Calculated properties

compound; symmetry; case; theory; calculated band gap [eV]; lab value
TiS2; -; 2D sheet; hybrid DFT (HSE06); 0.55; -
wurtzite CdTe; -; -0.5% uniaxial strain along [1-100]; PBE0@PBE; 2.23; CdTe (P63mc): band gap 1.47 eV (film, UV-Vis absorption)
Sc4InGaN6; C2/m; -4.5% biaxial strain in the (001) plane; DFT (PBE); 0.94; -
TiO2; P3_221; -; PBEsol0; 5.78; TiO2 (phase not stated): band gap 3.0 eV (bulk)